Computed values

* PbSi4C5 in P3m1: r2SCAN+D3(BJ) calculated smallest direct gap 0.985 eV
* wurtzite aluminum nitride in P6₃mc: DFT-PBEsol calculated smallest direct gap 4.095 eV [experiment: band gap 6.2 eV (wurtzite, 300 K, direct)]
* boron phosphide in P6₃mc, cell parameters taken from BAs: DFT-HSE06 calculated smallest direct gap 3.421 eV [experiment: BP (F-43m): smallest direct gap 4.25 eV (film, photo- and electroreflectance)]
* NaLi₃C₂O₆ in C2/m: HSE06@PBE calculated smallest direct gap 5.755 eV
* Bi₃SbTe₆ in Pm, under biaxial strain of +3% in the (001) plane: HSEsol calculated smallest direct gap 0.323 eV
* Sn₂GeSiO₈ in P2/m, (001) biaxial strain, ε∥ = -3%, ε⊥ = 0: r2SCAN+D3(BJ) calculated smallest direct gap 3.344 eV
* sodium aluminum phosphide Na₃AlP₂ in C2/c: DFT-r2SCAN calculated smallest direct gap 2.199 eV
* indium scandium nitride InSc₃N₄ in P6̄m2: DFT-PBE calculated smallest direct gap 1.347 eV
* scandium aluminum nitride Sc₄Al₃N₇ in R3̄m, R3̄m site ordering, fraction of unlike pairs = 43%: DFT-r2SCAN calculated smallest direct gap 2.074 eV
* strontium barium titanium oxide SrBaTi₂O₆ in P4/mmm: DFT-PBE calculated smallest direct gap 2.075 eV [experiment: SrBaTi2O6 (alloy, Pm-3m): smallest direct gap 3.96 eV (film, optical transmittance)]
* AuHO₂, atomically thin sheet: DFT (LDA) calculated smallest direct gap 1.615 eV
* Y₃Si₆N₁₁ in P4bm, under biaxial strain of -2.25% in the (110) plane: DFT-PBEsol calculated smallest direct gap 3.130 eV
* chalcopyrite cadmium tin phosphide in I4̄2d: DFT-r2SCAN calculated smallest direct gap 0.783 eV [experiment: band gap 1.17 eV]
* germanium selenide, atomically thin sheet: HSEsol calculated smallest direct gap 1.224 eV
* LaAlO3 in I4/mcm: PBE0@PBE calculated smallest direct gap 6.053 eV [experiment: LaAlO3 (R-3c): band gap 5.6 eV (single crystal, optical measurement)]
* tantalum niobium oxide TaNbO₅ in C2/m, 4 GPa: HSE06@PBE calculated smallest direct gap 3.760 eV